Simulation summary

## Li2CoCl4 [Cmmm], -3% biaxial strain parallel to (001)
PBE results
magnetic moment: 0.43 Bohr magnetons per atom
expt.: unstrained Li2CoCl4 (Cmmm): saturation moment per atom = 0.34 μB (powder, in a saturating field, 2.5 K, SQUID magnetisation at 70 kOe)

## HgCr4O7 [C2/c]
PBE+U results
magnetic moment: 1.00 Bohr magnetons per atom

## Ti2NbVO8 [C2/m]
PBEsol results
magnetic moment: 0.17 Bohr magnetons per atom

## SrFeSnBi [I4/mmm], with the lattice vectors of SrFePbBi
PBEsol results
magnetic moment: 0.00 Bohr magnetons per atom

## NaMn2PbF9 [C2/c]
r2SCAN results
magnetic moment: 0.62 Bohr magnetons per atom

## CoFePt2Ni4 [Pmmm], under biaxial strain of +1.6% in the (001) plane, other dimensions fixed
PBE results
magnetic moment: 1.04 Bohr magnetons per atom

## alpha-bismuth ferrite, at 10 GPa
WC results
magnetic moment: 0.00 Bohr magnetons per atom
expt.: BiFeO3 (perovskite): saturation moment per atom = 0.01 μB (in a saturating field, 5 K, weak ferromagnetism of canted antiferromagnet, epitaxial film, SQUID magnetometry)

## Cd3MnTe4 [Pmm2], +4.5% biaxial strain parallel to (001)
PBEsol results
magnetic moment: 0.00 Bohr magnetons per atom

## AgFeBO3 [P-1]
PBE+U results
magnetic moment: 0.00 Bohr magnetons per atom

## ZrVCSi [R3m]
PBEsol results
magnetic moment: 0.08 Bohr magnetons per atom

## Mg5Mn12Ga12 [I-43m]
PBE results
magnetic moment: 1.28 Bohr magnetons per atom

## Rb2CrF6 [Fm-3m], +3% biaxial strain parallel to (001)
revTPSS results
magnetic moment: 0.22 Bohr magnetons per atom

## Mn2CoPdGe2 [P-6m2], with the lattice vectors of Mn2CoNiGe2
PBEsol results
magnetic moment: 0.89 Bohr magnetons per atom

## PdNi [R-3m]
LDA results
magnetic moment: 0.53 Bohr magnetons per atom

## CsCoFeF6 [C2/c]
r2SCAN results
magnetic moment: 0.00 Bohr magnetons per atom

## 2H-BaMnO3 [P63/mmc], at 3 GPa
PBE results
remark: not the ground state
magnetic moment: 0.60 Bohr magnetons per atom

## FeB (iron monoboride) [Pnma], under uniaxial strain of -4.5% in the [100] direction, other dimensions fixed
PBEsol results
magnetic moment: 0.52 Bohr magnetons per atom
expt.: FeB (Pnma): net moment = 0.55 μB/atom (from magnetic isotherms, on a polycrystal)

## RbK2VF7 [P4/mbm]
PBE+U results
magnetic moment: 0.09 Bohr magnetons per atom

## SmLa [R-3m], uniaxially strained by -0.75% along [1-100]
PBE results
magnetic moment: 3.30 Bohr magnetons per atom

## Ag2Mn2B2O7 [P-31c]
PBE+U results
magnetic moment: 0.61 Bohr magnetons per atom

## MnFeCoNi [Pmm2]
r2SCAN results
remark: not the ground state
magnetic moment: 2.08 Bohr magnetons per atom
expt.: MnFeCoNi (fcc, Fm-3m): saturation moment per atom = 0.19 μB (as-cast, not at 0 K)

## VAl3O6 [R3], -3% biaxial strain parallel to (0001)
PBEsol results
magnetic moment: 0.20 Bohr magnetons per atom

## Sm2YCdZn4 [R-3m], -3% uniaxial strain along [0001], other dimensions held
PBE results
magnetic moment: 1.50 Bohr magnetons per atom

## CoAgNi [P3m1], -2.25% uniaxial strain along [0001]
r2SCAN results
remark: doubtful
magnetic moment: 0.00 Bohr magnetons per atom

## GdRh3B [Pm-3m]
r2SCAN results
magnetic moment: 1.27 Bohr magnetons per atom
expt.: saturation moment per atom = 1.384 μB (cubic perovskite, powder, in a saturating field, SQUID magnetometry)

## Cs2NiF5 [C2/m]
r2SCAN results
magnetic moment: 0.00 Bohr magnetons per atom

## CsCl-type TiCu
r2SCAN results
magnetic moment: 0.50 Bohr magnetons per atom

## Ba2MnZn2F10 [C2/m]
PBE+U results
magnetic moment: 0.00 Bohr magnetons per atom

## Mn3Co3Ni2N2 [P-4m2]
optB88-vdW results
magnetic moment: 0.98 Bohr magnetons per atom

## Fe7PbO12 [C2/m]
PBE+U results
magnetic moment: 0.29 Bohr magnetons per atom

## PtCrO2 [C2/m], +3.6% uniaxial strain along [001], other dimensions held
LDA results
magnetic moment: 0.00 Bohr magnetons per atom

## TiV2NbO8 [Pmmm], at 20 GPa
PBEsol results
magnetic moment: 0.23 Bohr magnetons per atom